Calculated properties

crystal, symmetry, case, method, remark, result, measured
Mn2ZnSe4, #227, -, SevenNet-l3i5 (machine-learned potential), -, volume per atom 22 Å³/atom, -
Sn2Fe, #69, -, PBE, -, electronic DOS in a window of about ±0.4 eV centered on the Fermi energy 0.512 states/eV per atom; maximum local spin moment 1.691 Bohr magnetons, "Sn2Fe (C16 (CuAl2 type), I4/mcm): ordered moment = 1.64 μB (for Fe, 5 K)"
TaSi, #194, at 4.5 GPa, r2SCAN, -, lowest ω_opt(Γ) (< 0 if imaginary) 72.38 cm^-1, -
ZrSi3C2Ge2, P3m1, -, rev-vdW-DF2, -, volume per atom 16 Å³/atom, -
PdCo3GeSi3, #6, -, PET-OMat-S (machine-learned potential), -, formation energy per atom -0.4 eV/atom, -
Ni2MgO3, #164, -2% (0001) biaxial strain, PBEsol, doubtful: the gap is so narrow that the bands may be inverted, harmonic average of the effective mass of holes over crystal directions 1.273 m_e, -
PtMoS4, #164, uniaxial strain ∥ [0001]: +1%, PBE+D3(BJ), -, cell parameter a 3.236 Å; c-axis lattice parameter 23.36 Å; ρ 6.574 g cm⁻³; mean distance to the closest neighbouring atom 2.419 Å; shortest center-to-vertex distance in the Pt coordination polyhedron 2.398 Å; maximum first-shell Pt–neighbour separation r_max 2.460 Å, -
ordered AlP0.6As0.4, #119, -, LDA, -, volume per atom 21 Å³/atom, -
Pt9Fe2Mn, #123, -, PBE, -, volume per atom 15 Å³/atom, -
rock-salt ScP, -, -, PET-OMAD-S (machine-learned potential), -, volume per atom 18 Å³/atom, volume = 18.74 Å³/atom (diffraction)
SnZrO4, #13, -, PBE, -, calculated electronic band gap 3.3 eV, -
Mn, #225, at 2 GPa, rSCAN, doubtful, electronic DOS in a window of about ±0.2 eV centered on the Fermi energy 1.379 states/eV per atom; mean Fermi velocity ⟨vF⟩ 4.150 10⁵ m/s, -
Be2RbBO3F2, #155, -, HSE06@PBE, -, calculated direct band gap 7.670 eV, optical gap = 7.75 eV (UV absorption edge)
Li4HgGeO4, C2/m, -, PBE+D3(BJ), doubtful: it includes the strain energy of another functional's geometry, formation energy per atom -1.4 eV/atom, -
TaHfSi2, #123, -, PBEsol, -, C13 41.09 GPa; C33 367.6 GPa; C44 26.88 GPa; isotropic Poisson ratio (VRH) 0.323; longitudinal sound speed in the polycrystalline material 4.808 km s⁻¹; transverse sound velocity vt of the polycrystalline aggregate 2.459 km s⁻¹, -
ordered W0.5Mo0.5Te2, #187, -, HSE06@PBE, -, calculated electronic band gap 1.0 eV, -
TiO2, #194, -, HSE06, -, calculated electronic band gap 4.9 eV, "TiO2 (anatase, I41/amd): band gap = 3.2 eV (bulk)"
InGaO3, Cm, +2% uniaxial strain along [010], PBEsol, -, average electron effective mass 0.18 m_e, -
ZrNbO4, #115, "(110) biaxial strain, ε∥ = -1.5%, ε⊥ = 0", PBE, -, mean distance to the closest neighbouring atom 2.057 Å; shortest center-to-vertex distance in the O coordination polyhedron 2.043 Å; maximum first-shell O–neighbour separation r_max 2.072 Å, -
ReMoS3Se, #156, uniaxial strain ∥ [1-100]: -3%, PBE+D3(BJ), -, cell parameter a 3.070 Å; c-axis lattice parameter 12.47 Å; ρ 7.343 g cm⁻³; mean distance to the closest neighbouring atom 2.401 Å; shortest center-to-vertex distance in the Re coordination polyhedron 2.351 Å; maximum first-shell Re–neighbour separation r_max 2.595 Å, -
CoMnC2O6, #148, -2.25% (0001) biaxial strain, AM05, -, net magnetization 0.2 Bohr magnetons per atom, -
AlGaInN3, #9, -, PET-OMAD-S (machine-learned potential), -, lowest ω_opt(Γ) (< 0 if imaginary) 115.5 cm^-1, -
RbSbF6, #148, -1.2% (10-10) biaxial strain, PBE0@PBE, -, calculated electronic band gap 8.3 eV, -
A15 V3Sb, -, -, PBEsol, -, calculated electronic band gap 0.0 eV, "band gap = 0 eV (A15, a metal, no gap)"